First-principles data

Task: estimate the r2SCAN result for the (010) surface of Ba3Mg2As4 (space group C2/m) (6.8 Å film).
Answer: electron affinity (EA) 2.9 eV

Task: estimate the rVV10 result for a sheet of ScTeI (space group Pmmn) (1 layer) (remark: doubtful).
Answer: electron effective mass 0.53 m_e

Q: What does r2SCAN give for the (110) surface of MnPd2Sn (space group Fm-3m) (6.7 Å film)?
A: The specific surface energy is 1.1 J/m2.

Task: estimate the r²SCAN+D3(BJ) result for Al2GeLa2 (space group Cmcm, No. 63).
Answer: average DOS within approximately ±0.4 eV of the Fermi level 0.599 states/eV per atom

Q: What does PBEsol give for MgLa2Y (space group I-4m2)?
A: The formation energy per atom is 0.0 eV atom⁻¹.

Q: What does r²SCAN+rVV10 give for the (11-20) La2MgMnO6 surface (space group R-3, No. 148) (5.5 Å film) (remark: doubtful: the result may have an error that comes from the set-up or the analysis)?
A: The maximum local spin moment is 2.450 μ_B.

Q: What does optPBE-vdW give for D022 titanium trialuminide?
A: The average DOS within approximately ±0.4 eV of the Fermi level is 0.462 states/eV per atom.

Q: What does vdW-DF2 give for the (010) surface of MgCd5Te6 (space group Cm) (6.9 Å film)?
A: The electron affinity (EA) is 4.3 eV.

Q: What does PBEsol give for InS2Te (space group R-3m, No. 166)?
A: The Debye temperature from elastic constants is 172.9 K.

Q: What does HSE06 give for CoTi2Zn (space group P4/mmm, No. 123) (remark: doubtful: it includes the strain energy of another functional's geometry)?
A: The formation energy per atom is -0.1 eV atom⁻¹.

Q: What does PBEsol give for AgPrSb2 (space group P4/nmm, No. 129)?
A: The unit-cell edge length a is 4.330 Å, the c-axis lattice parameter is 10.36 Å, the crystal density is 8.416 g/cc, the ⟨d_NN⟩ is 2.985 Å and the minimum distance between any two atoms is 2.850 Å.
When it is measured, a = 4.349, c = 10.67 Å (polycrystal, quoted from Sologub et al.).

Q: What does r2SCAN give for the (110) O7V2Y2 surface (space group C2/m, No. 12) (16.0 Å film)?
A: The electron affinity (EA) is 2.9 eV.

Q: What does HSE06@PBE give for a 2D form of BiSSbTe2 (space group Cm, No. 8) (1 layer)?
A: The calculated E_gap is 1.4 eV.

Task: estimate the r2SCAN result for the (11-20) GaGeY surface (space group P3m1, No. 156) (6.2 Å film) (remark: doubtful: the cells may differ in a second way, such as a distortion that only some of them made, so their differences needn't come from the stated change).
Answer: specific surface energy 1.0 J/m2

Task: estimate the HISS result for indium replacing silicon in HfNi2Si2 (space group I4/mmm, No. 139) (1 in 10).
Answer: average DOS within approximately ±0.4 eV of the Fermi level 0.347 states/eV per atom

Task: estimate the HSE06 result for a neutral vacant tantalum site (site 2 of 3) in C8Si5Ta3 (space group Pm, No. 6) (32-atom cell, from the pure elements) (remark: doubtful: it includes the strain energy of another functional's geometry).
Answer: energy of formation 2.2 eV

Q: What does PBEsol give for the (11-20) AsCNbZr surface (space group P-3m1, No. 164) (6.7 Å film) (remark: doubtful: the differences between the cells may be largely numerical noise or rounding)?
A: The work function φ is 4.0 eV.

Task: estimate the HSE06 result for Ge2IrTi2 (space group P4/mnc, No. 128).
Answer: average DOS within approximately ±0.4 eV of the Fermi level 0.474 states/eV per atom

Task: estimate the HSE06 result for a neutral vacant antimony site in Ag2BS4Sb (space group Pmn2_1, No. 31) (32-atom cell).
Answer: calculated width of the largest electronic gap close to E_F 1.577 eV and calculated energy of the lowest unoccupied state relative to the highest occupied state 0.000 eV

Q: What does PBEsol give for barium replacing potassium in perovskite potassium zinc fluoride (space group Pm-3m, No. 221) (1 in 8) (remark: doubtful)?
A: The total spin magnetic moment of the cell is 0.263 μ_B and the maximum local spin moment is 0.013 μ_B.

Q: What does PBEsol give for Ag2Ti3VZr6 (space group I4mm, No. 107)?
A: The formation energy per atom is 0.0 eV atom⁻¹.

Task: estimate the vdW-DF3-opt2 result for a neutral vacant tungsten site in HfSiW (space group Pnma, No. 62) (24-atom cell).
Answer: average DOS within approximately ±0.4 eV of the Fermi level 0.385 states/eV per atom

Task: estimate the rev-vdW-DF2 result for Hf3S2Se10Zr3 (space group Cm, No. 8) (remark: doubtful).
Answer: electron effective mass 0.43 m_e

Q: What does HSE06 give for CuH6IrK2 (space group P-3m1, No. 164)?
A: The cell volume per atom is 14 Å³/atom.